Simulation summary

ordered Hf0.25Ti0.75 (#63) was studied in r2SCAN+SOC, where its density of electronic states g(E) within roughly 0.2 eV on either side of the Fermi level equals 0.927 states/eV per atom. Within HSE06, PbZnSb2 (#122) is found to have a density of electronic states g(E) within roughly 0.4 eV on either side of the Fermi level of 0.068 states/eV per atom. TaNbMoP3 (Cm) was studied in PET-MAD-S 1.6 (machine-learned potential), where its lowest zone-center optical phonon frequency (negative if imaginary) equals 135.2 1/cm. Ba2SeH2 (#139) was studied in r2SCAN (remark: without LO-TO splitting), where its highest optical phonon frequency at Γ equals 856 1/cm. Within r2SCAN, ordered Mg0.25Hg0.75S0.75Te0.25 (#31) is found to have an atomic volume of 27.4 Å³ per atom. HgAgCuSiTe4 (#82) was studied in mBJ, where its m_e* equals 0.09 m_0. Nb2CN (#59) was studied in HSE06, where its density of electronic states g(E) within roughly 0.2 eV on either side of the Fermi level equals 0.354 states/eV per atom. Ga3PAs2 (#156) was studied in HSE06, where its calculated band gap equals 1.69 eV. Within r2SCAN+SOC, SrNb2Au2 (I4/mmm) is found to have an atomic volume of 22.0 Å³ per atom. LaYSc2Au4Ga4 (C2/m) was studied in BLYP (remark: doubtful: it includes the strain energy of another functional's geometry), where its E_f equals -0.70 eV/atom. Within PET-MAD-S 1.6+D3(BJ) (machine-learned potential), MgAs4 (P21/c) is found to have an atomic volume of 22.6 Å³ per atom. Experimentally, MgAs4 (P41212) has a volume of 22.91 Å³/atom (diffraction). WMo2Ti3Ge2Si (#38) was studied in MACE-MPA-0 (machine-learned potential), where its transverse sound velocity v_t of the polycrystalline aggregate equals 3.284 km s⁻¹ and its Debye temperature from elastic constants equals 437.3 K. WSrBa2O6 (#225) (on the lattice of Ba2CaWO6) was studied in r2SCAN, where its lowest zone-center optical phonon frequency (negative if imaginary) equals -156.8 1/cm, its orientationally averaged electronic relative permittivity ε_r,∞ equals 4.174, its mean long-wavelength refractive index equals 2.043 and its optical birefringence (extraordinary minus ordinary) equals 0.000. Within DD-RSH-CAM, CdZnSe2 (R3m) (-1% biaxial strain in the (0001) plane) is found to have a calculated band gap of 1.93 eV. Measurements on unstrained CdZnSe2 (alloy, F-43m) find a band gap of 2.1 eV (experimental value quoted from Adachi's 2009 compilation). Within LDA (VWN), SnCu2Ag (#119) (on the lattice of AgCu2Al) is found to have a density of electronic states g(E) within roughly 0.2 eV on either side of the Fermi level of 0.246 states/eV per atom and an average v_F of 10.28 10⁵ m/s. Within MS0, Ge (R-3m) (remark: doubtful) is found to have a density of electronic states g(E) within roughly 0.4 eV on either side of the Fermi level of 0.536 states/eV per atom. Ni2ZrSi2 (#139) (-1.5% biaxial strain in the (110) plane) was studied in r2SCAN+rVV10, where its atomic volume equals 13.3 Å³ per atom. Experiment gives unstrained Ni2ZrSi2 (I4/mmm) a volume of 13.61 Å³/atom (diffraction). ZrVCN (#166) (on the lattice of VTiCN) was studied in PBEsol, where its resistivity ρ at 300 K equals 53.4 μΩ·cm. Within PET-OMAD-S (machine-learned potential), CdPb4STe4 (#160) is found to have an atomic volume of 30.4 Å³ per atom. B1 CrC (+1.6% biaxial strain in the (110) plane) was studied in LDA, where its density of electronic states g(E) within roughly 0.2 eV on either side of the Fermi level equals 1.074 states/eV per atom, its average v_F equals 3.079 10⁵ m/s and its highest spin moment of any atom equals 0.001 Bohr magnetons. Cd3Hg2Zn2S7 (R3m) was studied in HSE06, where its calculated min. direct gap equals 1.434 eV. Within LAK, SnGeSi4 (#156) is found to have an E_f of 0.14 eV/atom. InSr2SbO6 (#12) was studied in r2SCAN, where its m_e* equals 0.34 m_0. Within PBEsol, TiHf2Mg2 (#139) is found to have a calculated band gap of 0.00 eV.